Simulation summary

crystal, space group, case, functional, remark, calculated energy band gap [eV], experiment
trigonal Mg8S7Se, P3m1, -, HSE06@PBE, -, 3.53, -
trigonal Sn2GeSe6, P-31m, -1.2% (0001) biaxial strain, DFT (LDA), -, 0.15, -
C40 vanadium disilicide, P6_422, under uniaxial strain of -2.4% in the [11-20] direction, DFT (PBEsol), -, 0.00, "unstrained VSi2 (P6222): band gap = 0 eV (a metal, no gap)"
hexagonal zinc selenide (ZnSe), P6_3mc, at the lattice parameters of ZnS, PBE0, -, 3.73, "unstrained ZnSe (wurtzite, P63mc): band gap = 2.8 eV (300 K, direct)"
cubic Ru2FeSn, Fm-3m, +1.2% (001) biaxial strain, DFT (PBEsol), -, 0.00, -
rhombohedral copper gallium oxide (CuGaO2), R3m, under uniaxial strain of +2.25% in the [11-20] direction, PBEsol+D3, -, 0.00, "unstrained CuGaO2 (phase not stated): optical gap = 3.6 eV (direct absorption edge, at F and L points)"
monoclinic Ga4GeSe8, C2/m, -, DFT (r2SCAN), -, 0.38, -
hexagonal manganese telluride (MnTe), P6_3/mmc, under uniaxial strain of -1% in the [11-20] direction, HSEsol, not the ground state, 0.00, "MnTe (P63/mmc): band gap = 1.3 eV (roughly, an indirect gap, at liquid-helium temperature, on a bulk sample)"